Computed values

Compound	Space group	System	experiment	Theory	Result
Heusler MnNi2Sb	Fm-3m, No. 225	-	saturation moment per atom 0.825 μB	DFT (r2SCAN)	total magnetic moment per atom 1.08 μB/atom
Ag16GaB15Se32	I-4	-	-	r2SCANh	total magnetic moment per atom 0.00 μB/atom
Ce2Ni5B4	C2/m	-	-	DFT (r2SCAN)	formation energy from the elements -0.49 eV per atom
SrSCl	Immm	-	-	an estimate of Ce³⁺'s light (r2SCAN+U ΔSCF and a learned potential's force constants)	estimated ΔE_Stokes(Ce³⁺) 0.17 eV; estimated FWHM of each of the two Ce³⁺ emission bands at 300 K 163 meV
Sc2Mg2C	P-3m1	-	-	DFT (r2SCAN)	formation energy from the elements -0.36 eV per atom
Ti4ZrSr5O15	R-3m, No. 166	-	SrTi0.8Zr0.2O3 (alloy, Pm-3m): band gap 3.19 eV (nanostructure, UV-visible absorption onset)	hybrid DFT (HSE06)	calculated energy band gap 3.52 eV
Cu5SiO4	P2_1/c, No. 14	-	-	hybrid DFT (HSE06)	cell volume per atom 11.6 Å³ per atom
InCo2Y	Pmma, No. 51	-	-	DFT (r2SCAN)	elongation of the Wulff shape 1.05; flatness of the minimum-surface-energy crystal shape 1.5; area fraction of the dominant facet family in the Wulff shape 37 %; average surface energy of the equilibrium crystal shape 1.29 J/m2; E_f of a 5 nm nanoparticle -0.098 eV per atom; ECS sphericity 0.90
V3NaO7	C2, No. 5	-	-	r2SCAN+U	total magnetic moment per atom 0.18 μB/atom
FeZnSi2O6	C2/c, No. 15	-	-	r2SCAN+U+rVV10	bulk modulus B0 101 GPa
Zr2Zn	I4/mmm	(103) surface, slab: large	-	RPBE	RPBE ΔE_ads(*H) -1.02 eV
AgCu	P4/nmm, No. 129	interstitial carbon (C_i)	-	DFT (r2SCAN)	C binding energy (one added atom) -2.29 eV; ΔV_rel(C_i) 11.4 Å3; change in total magnetic moment of the cell on adding one C atom 0.00 μB
ZnTl2GeTe4	I-42m, No. 121	-	-	G₀W₀@r2SCAN	calculated G₀W₀ quasiparticle band gap 0.92 eV
LaMg2Si2	P4/mmm	(110) surface	-	DFT (r2SCAN)	γ_surf 1.08 J/m2
Ca2AuN	Cmcm	(001) surface	-	r2SCAN+rVV10	work function Φ 3.16 eV
CuPrGe2	Cmcm, No. 63	(131)-oriented surface	-	DFT (r2SCAN)	r²SCAN adsorption energy of H2O -0.80 eV; r²SCAN adsorption energy of NH3 -0.93 eV; r2SCAN adsorption energy difference (H2O minus NH3) 0.124 eV